Calculated properties

When Lu2PdAg (space group P4/mmm) (uniaxially strained by +0.5% along [110]) is calculated with r2SCAN, the volume is 21.1 Å³ per atom. When CsKRb3F5 (space group Cm) is calculated with PBEsol, the formation energy is -2.67 eV per atom. When Al6AsP3Sb2 (space group P1) is calculated with PET-MAD-S 1.6+D3(BJ) (machine-learned potential), the lowest optical phonon at the zone centre (negative if imaginary) is 67.08 cm⁻¹. We ran LDA on Nb2Pt (space group I4/mcm) ((001) in-plane biaxial strain of -1.6%) and found that its density of states within about 0.2 eV of the Fermi level is 0.999 states/eV per atom. When YWN3 (space group R3c) (under 10 GPa) is calculated with PBEsol (remark: without LO-TO splitting), the highest zone-center phonon is 1022 cm⁻¹. When RaCu2Cl6 (space group Immm) (keeping the RaAg2Cl6 lattice) is calculated with PBEsol, the lowest optical phonon at the zone centre (negative if imaginary) is -73.26 cm⁻¹. In experiments on unstrained CeO2 (fluorite, Fm-3m), the smallest direct gap is 3.37 eV (powder, diffuse reflectance). We ran r2SCAN on cubic cerium dioxide (uniaxially strained by -0.75% along [001]) and found that its calculated smallest direct gap is 2.261 eV. When sodium tin bromide (space group Cmc21) is calculated with LDA (remark: doubtful: it includes the strain energy of another functional's geometry), the formation energy is -1.30 eV per atom. We ran PBEsol on Al2Ga2SnSb2Te (space group C2) and found that its formation energy is -0.10 eV per atom. When BaP (space group C2/m) is calculated with mTASK, the calculated smallest direct gap is 1.121 eV. We ran r2SCAN on MgSnTe2 (space group R-3m) and found that its lowest optical phonon at the zone centre (negative if imaginary) is 42.25 cm⁻¹. We ran PBEsol on double perovskite Ba2ScNbO6 (space group Fm-3m) (remark: without LO-TO splitting) and found that its highest zone-center phonon is 792 cm⁻¹. When CsYTe2 (space group R3m) is calculated with PBEsol, the formation energy is -1.39 eV per atom. We ran PBEsol on CuCNSe (space group R3m) (remark: without LO-TO splitting) and found that its highest zone-center phonon is 2179 cm⁻¹. When ScNiGa (space group P63/mmc) is calculated with PBEsol, the density of states within about 0.2 eV of the Fermi level is 0.503 states/eV per atom, the shear modulus (Hill average) is 56.94 GPa, the Young's modulus (Hill average) is 147.1 GPa, the Drude plasma energy (mean over directions) is 4.856 eV, the Drude plasma energy (in the basal plane) is 4.351 eV and the Drude plasma energy (along c) is 5.735 eV. We ran BEEF-vdW on WSnS2Se2 (space group P-6m2) (remark: doubtful: it relaxed to a cell whose proportions differ from the given one's by over 8%) and found that its lowest optical phonon at the zone centre (negative if imaginary) is 10.06 cm⁻¹. When LaMgZn2 (space group Amm2) is calculated with WC, the formation energy is -0.17 eV per atom. Measurements on unstrained BaZnO2 (P3121) find a volume of 16.84 Å³/atom (diffraction). When barium zincate (space group Cmcm) ((010) in-plane biaxial strain of +2%) is calculated with r²SCAN+D3(BJ)-ATM, the volume is 15.7 Å³ per atom. We ran PBEsol on NbCo2Ni (space group P4/mmm) and found that its magnetic moment is 0.19 μB per atom. When Na2BeGeS4 (space group I-4) is calculated with r2SCAN, the calculated band gap is 3.32 eV. We ran PBEsol on Nb6Mn4AgPd (space group I4/mmm) and found that its bulk modulus is 206 GPa. We ran r²SCAN+D3(BJ) on RbKZnO2 (space group I4mm) and found that its mean electronic relative permittivity is 2.793, its long-wavelength refractive index (mean over directions) is 1.671 and its birefringence (extraordinary less ordinary index) is 0.111. We ran r2SCAN on Pt5GaP (space group P4/mmm) (uniaxially strained by -4.5% along [110]) and found that its mean transverse strain is 1.327 %. When InGa4P5 (space group R3m) (uniaxially strained by +2% along [0001]) is calculated with PBEsol, the lowest optical phonon at the zone centre (negative if imaginary) is 47.81 cm⁻¹.